Calculated properties

Formula	Space group	System	Functional	Remark	Result	measured
Cu₄MgP₂(001) slab	P4₂/mnm	t_film = 3.7 Å	HSEsol	doubtful	calculated smallest direct gap 0.531 eV	-
ZnSrBaAs₂	Cmc2₁	-	r²SCAN	-	lattice constant a 4.422 Å; lattice constant b 17.16 Å; lattice constant c 7.612 Å	-
PtCoZr₄(110) slab	P4/mcc	t_film = 9.1 Å	r²SCAN	-	surface energy 1.71 J/m²	-
Nb₃TiS₈	P3̄m1	-	optPBE-vdW	-	volume 20.1 Å³ per atom	-
alpha-iron disilicide	-	-	HSE06	doubtful: it includes the strain energy of another functional's geometry	formation energy -0.03 eV per atom	formation enthalpy = -77.8 kJ/mol (tetragonal)
Ta₂Hf₃S₂Se₈	Cm	neutral tantalum monovacancy (next to 1 S and 5 Se), 30-atom cell, μi = μi(pure element)	PET-MAD-S 1.6 (machine-learned potential)	doubtful: it includes the strain energy of another functional's geometry	formation energy 3.59 eV	-
LiBeSb	P4/nmm	-	PET-OMAD-S (machine-learned potential)	-	volume 17.4 Å³ per atom	LiBeSb (P63mc): volume = 16.78 Å³/atom (diffraction)
Sn4SeTe3	P2/c	neutral Te-on-Se antisite, 32-atom cell, from the pure elements	vdW-DF-cx	doubtful: it includes the strain energy of another functional's geometry	formation energy 0.41 eV	-
CsK2Sb	Fm-3m	(110) surface, 12.1 Å film	HSE06	-	electron affinity 1.86 eV	CsK2Sb (cubic, Fm-3m): electron affinity = 1.1 eV (p-type photocathode)
NaMg2AlS4	I-42m	-	r²SCAN	-	lattice constant a 5.979 Å; lattice constant c 10.15 Å	-
SnAgLu	-	slab model of the (101̄0) surface, ≈8-Å-thick layer	r²SCAN	-	calculated band gap 0.00 eV	-
BiSn₃Ni₁₂	P4/mmm	-	GGA-PBEsol	-	density of states within about 0.4 eV of the Fermi level 0.631 states/eV per atom; shear modulus (Hill average) 83.73 GPa; Young's modulus (Hill average) 218.1 GPa; elastic constant C11 274.8 GPa; elastic constant C12 137.9 GPa; elastic constant C13 140.0 GPa	-
NbTi₄N₄	I4/m	neutral titanium antisite on the niobium site, 36-atom cell, μi = μi(pure element)	r²SCAN	-	formation energy -0.86 eV	-
In3N2P	Cmc21	Pb substituting for In (site 3 of 3), 1 in 12	HSE06	-	density of states within about 0.4 eV of the Fermi level 0.095 states/eV per atom	-
Al₄Y₅La	P4/mmm	-	HSE12	-	density of states within about 0.2 eV of the Fermi level 0.421 states/eV per atom	-
double perovskite IrZnLa₂O₆(010) slab	-	t_film = 5.7 Å	vdW-DF-C09	-	ionization energy 4.39 eV	-